[r2SCAN] monoclinic FeSiB in #12: bulk modulus B = 212 GPa
[r2SCAN] La12Ni23Rh36Au in P-6m2: E_form = -0.4 eV atom⁻¹
[r2SCAN] monoclinic lanthanum nickel zinc carbide La₈NiZn₇C₈ in #8: shear modulus = 13 GPa, Young's modulus of elasticity = 38 GPa
[r2SCAN] hexagonal Rh-Sn-Bi compound Rh₂SnBi in #187: net magnetic moment μ = 0.0 μB per atom
[r2SCAN] Bi12GaO20 in I23, (111) surface: surface energy = 0.6 J m⁻²
[r2SCAN] monoclinic copper vanadium telluride CuV₂Te₄ in #6: shear modulus = 23 GPa, Young's modulus of elasticity = 61 GPa
[r2SCAN+rVV10] orthorhombic ZrNBr in #59: net magnetic moment μ = 0.0 μB per atom
[HSE06] triclinic bismuth zirconium oxide BiZrO₄ in #2: calculated E_g^dir = 2.51 eV, calculated E_gap with SO coupling = 2.51 eV, mass per unit volume = 7.64 g/cm³, energy relative to competing phases = 57 meV per atom
[r2SCAN] rhombohedral zirconium gallium carbide ZrGa₈C₇(0001) surface in #166 (remark: on the second side of (0001), next to C and Ga): E_a(H₂(g) dissociative adsorption, r2SCAN) = 1.144 eV, r²SCAN co-adsorption energy of adjacent H₂ fragments = 0.17 eV, E_TS(H₂ dissociation, r²SCAN) = 1.14 eV
[r2SCAN] tetragonal Na-Mg-Pd compound NaMg₄Pd₅ in #123: net magnetic moment μ = 0.0 μB per atom
[r2SCAN+rVV10] orthorhombic zirconium sulfide Zr₃S(010) surface in #63: workfunction = 3.6 eV
[r2SCAN] orthorhombic aluminum titanium osmium oxide Al₁₆Ti₇OsO₄₀ in #42: E_form = -3.2 eV atom⁻¹
[r2SCAN] tetragonal Fe-Al compound FeAl in #123: E_form = -0.3 eV atom⁻¹; vs observed: FeAl (B2, Pm-3m): formation enthalpy = -50 kJ/mol
[r2SCAN] tetragonal Ge₃Si in #115: E_form = 0.0 eV atom⁻¹
[r2SCAN+rVV10] TlAuO2 in R-3m: atomic volume = 16 A^3/atom
[HSE06+D3] rhombohedral yttrium tungsten sulfide YW₇S₁₆ in #160: calculated VBM–CBM gap = 0.0 eV
[HSE06] monoclinic strontium magnesium fluoride SrMgF₄ in #4: calculated E_g^dir = 9.09 eV
[PBEsol] Ni2Mn3O8 in C2/m, interstitial O: binding energy for single-O insertion = -2.15 eV, ΔV_rel(O_i) = 9.6 Å^3, change in the cell's net magnetic moment due to a single oxygen interstitial = 0.00 μ_B, abs(ΔV) for one added O atom = 9.61 Å^3
[r2SCAN+rVV10] hexagonal yttrium ruthenium boride YRu₃B₂ in #191: E_form = -0.5 eV atom⁻¹
[HSE06] tetragonal AgCuHgGeTe₄ in #82: calculated E_g^dir = 0.48 eV, calculated E_gap with SO coupling = 0.24 eV
[r2SCAN] Mg4TiN4 in P-1: net magnetic moment μ = 0.0 μB per atom
[r2SCANh] orthorhombic zinc tantalum nitride Zn₂TaN₃ in #36, neutral v_N: change in net magnetic moment per vacancy = 1 μ_B
[r2SCAN+DMFT at 600 K with a fixed double counting, paramagnetic] hexagonal Ta-Fe compound TaFe₂ in #194, double counting: fixed, kelvin: 600: calculated paramagnetic-phase band gap from dynamical mean-field theory = 0.0 eV; vs observed: TaFe2 (P63/mmc): band gap = 0 eV (metallic, no gap)
[r2SCAN+U] hexagonal PbNi₆Mn₂Te₃O₁₈(11-21) surface in #176 (remark: may be polar): surface energy = 1.4 J m⁻²
[r2SCAN] cubic rhodium indium antimonide RhInSb(110) surface in #216: r²SCAN adsorption energy E_ads of molecularly adsorbed H₂O = -0.38 eV
[r2SCAN] TaNb6Al in Pm-3: net magnetic moment μ = 0.0 μB per atom
[r2SCAN+rVV10] monoclinic GeNbTe₆ in #12: elongation of the equilibrium morphology = 1.33, flatness of the minimum-surface-energy crystal shape = 1.732, relative area of the most exposed facet family in the Wulff construction = 29 %, mean surface energy of the equilibrium morphology = 0.29 J m⁻², energy of formation of a 5 nm nanocrystal = -0.155 eV atom⁻¹, ECS sphericity = 0.83
[r2SCAN+rVV10] tetragonal Zr-Cd compound Zr₃Cd₄ in #139: calculated VBM–CBM gap = 0.0 eV
[r2SCAN] DyRhGe in Pnma: mass per unit volume = 10.08 g/cm³, energy relative to competing phases = -30 meV per atom, DOS(E_F) = 0.40 per eV per atom
[r2SCAN] monoclinic Rh-In compound Rh₇In₃ in #11: atomic volume = 15 A^3/atom
[r2SCAN+rVV10] monoclinic Sc₆As₂S in #12: atomic volume = 20 A^3/atom
[r2SCAN] rhombohedral Li-La-Cu compound Li₂LaCu₉ in #166, slab: large: energy of hydrogen adsorption with the regularized-restored SCAN (r²SCAN) functional = -0.53 eV